First-principles data

1. Si (C2/m): PET-OMat-S (machine-learned potential) cell volume per atom 21.9 Å^3/atom; vs experiment: Si (Fd-3m): volume 20.02 Å³/atom (298 K, diffraction)
2. Cs2Rb2SeTe (Aem2): MACE-MPA-0+D3(BJ) (machine-learned potential) cell volume per atom 49.1 Å^3/atom
3. In3Pt2 (P-3m1): vdW-DF2 cell volume per atom 23.8 Å^3/atom
4. Pd4RhSc5 (P4/mmm), -1% biaxial strain in the (100) plane: PBEsol cell volume per atom 17.0 Å^3/atom
5. P2Zn (R3m), +0.5% biaxial strain in the (11-20) plane: PET-OMAD-S (machine-learned potential) cell volume per atom 15.7 Å^3/atom; vs experiment: unstrained P2Zn (P43212): volume 19.82 Å³/atom (diffraction)
6. C2HfN2Ti3 (R-3m): HSE06 cell volume per atom 10.3 Å^3/atom
7. BaO3V (Cmmm): HSE06 cell volume per atom 11.9 Å^3/atom
8. C8H6N2O2Te4 (P-1), at 4 GPa: r2SCAN+D3(BJ) cell volume per atom 12.0 Å^3/atom